When the pseudobrookite-type FeTi2O5(001) surface (15.0 Å film) is calculated with HISS, the net magnetic moment is 0.50 μB per atom.
When PdBiTe (space group P213) is calculated with DFT (PBEsol), the density of states within about 0.4 eV of the Fermi level is 0.436 states/eV per atom.
We ran DFT (r2SCAN) on a Nb-on-Zr substitution in ZrIr2 (space group I4_1/amd) (1 in 8) and found that its density of states within about 0.4 eV of the Fermi level is 0.529 states/eV per atom.
When the (0001) surface of BaMg3 (space group P63/mmc) (8.1 Å film) is calculated with hybrid DFT (HSE06), the work function is 2.51 eV.
We ran rVV10 on a neutral Sb vacancy (site 2 of 4) in Bi2Sb4Se3Te6 (space group P3m1) (45-atom cell, from the pure elements) and found that its formation energy is 2.03 eV.
We ran DFT (r2SCAN) on the Ba2CaBiO6(11-20) surface (space group R-3) (9.2 Å film) and found that its density of states within about 0.2 eV of the Fermi level is 1.059 states/eV per atom.
When the HfTiNbN3(11-20) surface (space group P3m1) (7.7 Å film) is calculated with DFT (r2SCAN), the work function is 3.22 eV.
We ran DFT (PBEsol) on the Ni5Cu(11-20) surface (space group P-6m2) (4.9 Å film) and found that its net magnetic moment is 0.54 μB per atom.
When Sc3Rh (space group Pnma) is calculated with PET-OMat-S (machine-learned potential), the volume is 21.6 Å³ per atom.
When a neutral Al-on-Ga antisite in GaAl2N3 (space group P4/nmm) (48-atom cell, from the pure elements) is calculated with DFT (PBEsol), the formation energy is -2.42 eV.
When the LaYBi2(11-20) surface (space group R-3m) (4.5 Å film) is calculated with DFT-LDA, the electron affinity is 3.73 eV.
We ran DFT (PBEsol) on a K-on-Ca substitution in Ca2Nb2O7 (space group Fd-3m) (1 in 8) and found that its substitution energy is 4.58 eV.
We ran DFT (r2SCAN) on the (100) surface of WCo3 (space group Pmmn) (6.1 Å film) and found that its surface energy is 2.77 J/m².
We ran hybrid DFT (HSE06) on Cs2PdTe2 (space group Immm) and found that its lattice constant a is 4.098 Å, its lattice constant b is 8.419 Å, its lattice constant c is 11.33 Å, its density is 5.332 g/cm³, its mean distance to the nearest neighbour is 3.142 Å and its shortest distance between two atoms is 2.667 Å.
When a Cr-on-Ge substitution in Y5Ge3 (space group P6_3/mcm) (1 in 12) is calculated with DFT (PBEsol) (remark: doubtful), the net spin moment of the cell is 2.709 μB.
We ran MEAM (force field) on the MnFe2Ni(11-20) surface (space group R-3m) (6.1 Å film) and found that its surface energy is 2.02 J/m².
When a neutral vacant Se site (site 4 of 4) in Sn2PtS2Se4 (space group P3m1) (36-atom cell, from the pure elements) is calculated with rVV10, the formation energy is 0.96 eV.
When a neutral vacant In site (site 3 of 3) in In5Al (space group Cmmm) (36-atom cell) is calculated with DFT (r2SCAN), the density of states within about 0.4 eV of the Fermi level is 0.438 states/eV per atom.
We ran hybrid DFT (HSE06) on a (010)-cut slab of Ta5Sn (about 14 Å thick ({110} on the underlying cubic axes), with V for the outermost Ta) and found that its net magnetic moment is 0.87 μB per atom.
We ran PET-OMAD-S (machine-learned potential) on Na2LaSbTe3S (space group Pm) and found that its volume is 30.3 Å³ per atom.
As measured, bulk MgCl2 (R-3m) has a band gap of 9.2 eV. When a sheet of α-MgCl2 (space group R-3m) (1 layer) is calculated with evGW0@PBEsol (remark: doubtful), the calculated smallest direct gap is 9.802 eV.
When an Ir-on-Al substitution (site 2 of 3) in MoAl5 (space group P6_322) (1 in 40) is calculated with DFT (r2SCAN), the density of states within about 0.4 eV of the Fermi level is 0.272 states/eV per atom.
Experiment gives Ba2CoMoO6 (Fm-3m) a = 8.086 Å. When double perovskite Ba2CoMoO6 is calculated with DFT (r2SCAN), the lattice constant a is 8.057 Å.
We ran DFT (PBEsol) on the WRu2Zn(110) surface (space group P4/mmm) (4.3 Å film) and found that its density of states within about 0.2 eV of the Fermi level is 1.084 states/eV per atom.
Experimentally, Y2MnNiO6 (P21/c) has an optical gap of 1.68 eV (assuming direct allowed transitions, at an unstated temperature, from a Tauc plot of absorption, on a polycrystal with some impurity phases) and an ordered moment of 3.12 μB (for Mn, 10 K, neutron powder diffraction). When Y2MnNiO6 (space group C2/m) is calculated with hybrid DFT (HSE06), the calculated widest gap near the Fermi level is 2.731 eV, the calculated gap between filled and empty levels is 2.731 eV and the largest spin moment on one atom is 2.842 μB.
When undoped YCuO2 (phase not stated) is measured, the optical gap is 3.5 eV. When a Si-on-Cu substitution in 2H-YCuO2 (1 in 8) is calculated with sX-LDA (remark: doubtful), the calculated widest gap near the Fermi level is 1.025 eV.
We ran vdW-DF3-opt1 on the YZrGe(100) surface (space group I4/mmm) (8.2 Å film) and found that its calculated band gap is 0.00 eV.
When a (100)-cut slab of MoIr8 (about 8 Å thick ({110} on the underlying cubic axes), with Pd for the outermost Ir) is calculated with DFT (r2SCAN) (remark: doubtful), the density of states within about 0.2 eV of the Fermi level is 1.185 states/eV per atom.
When WCrB (space group Immm) is calculated with DFT (r2SCAN), the density of states within about 0.2 eV of the Fermi level is 0.468 states/eV per atom.
When a sheet of WMo2S6 (space group Cm) (2 layers) is calculated with GW (G0W0 from r2SCAN), the calculated band gap is 1.87 eV.
We ran DFT (r2SCAN) on Ca3Pt4Si2 (space group C2/m) and found that its shortest distance between two atoms is 2.332 Å.
We ran r2SCAN+D3(BJ)-ATM on the SrCa2MgAu4(10-10) surface (space group R-3m) (7.2 Å film) (remark: doubtful: it includes the strain energy of another functional's geometry) and found that its surface energy is 0.88 J/m².